Simulation summary

Pt₅Mn₃ (Cmmm) | r2SCAN | formation energy -0.64 eV/atom
NbSnS₂ (P6₃/mmc) | r2SCAN | formation energy -0.99 eV/atom
NiF₃ (R3̄) | r2SCAN+U | formation energy -1.85 eV/atom
TiZrCuS₄ (Imma) | PBEsol | formation energy -1.30 eV/atom
Cr₃Al₂CuS₈ (R3m) | r2SCAN | formation energy -1.11 eV/atom
CsI (Fm-3m) | r2SCAN+rVV10 | formation energy -1.76 eV/atom [measured: CsI (CsCl type, Pm-3m): formation enthalpy -347 kJ/mol]
Fe₂Cu₂Sr₃O₅S₂ (I4/mmm) | r2SCAN | formation energy -1.96 eV/atom
Nd2Fe15Co2 (R-3m) | r2SCAN | formation energy 0.05 eV/atom
SnNi₂Mg (Fm3̄m) | r2SCAN | formation energy -0.23 eV/atom
VSbO₅ (C2/c) | HSE06 | formation energy -1.85 eV/atom
AgBa₂O₃ (Immm) | r2SCAN | formation energy -2.05 eV/atom
CrTmF₆ (Fm3̄m) | r2SCAN+U | formation energy -3.77 eV/atom
rock-salt CaS (Fm-3m) | r2SCAN+rVV10 | formation energy -2.48 eV/atom [measured: formation enthalpy -114.3 kcal/mol (298 K)]
Al₂CoTa₃C (Fd3̄m) | r2SCAN | formation energy -0.61 eV/atom
MoVHf (Imma) | r2SCAN | formation energy -0.14 eV/atom
Ho₄AsS₃ (Pm3̄m) | r2SCAN | formation energy -2.17 eV/atom
MnTbSi (P4/nmm) | r2SCAN | formation energy -0.67 eV/atom
farringtonite Mg₃P₂O₈ | r2SCAN | formation energy -2.85 eV/atom [measured: formation enthalpy -3780.7 kJ/mol (298 K)]
murdochite-type MnMg₆O₈ | r2SCAN+U | formation energy -2.85 eV/atom
Sc₄LiO₅ (I4/m) | r2SCAN | formation energy -3.18 eV/atom
MnCu₄Se₄ (I4̄2m) | HSEsol | formation energy -0.35 eV/atom
NaAgAs (Imm2) | r2SCAN | formation energy -0.31 eV/atom
α-B2O3 (P3121) | r2SCAN | formation energy -2.54 eV/atom [measured: formation enthalpy -1273.5 kJ/mol (hexagonal, 298 K)]
Ca2V2O7 (P-1) | HSE06 | formation energy -2.86 eV/atom [measured: formation enthalpy -3083 kJ/mol (298 K, Kubaschewski's thermochemical tables)]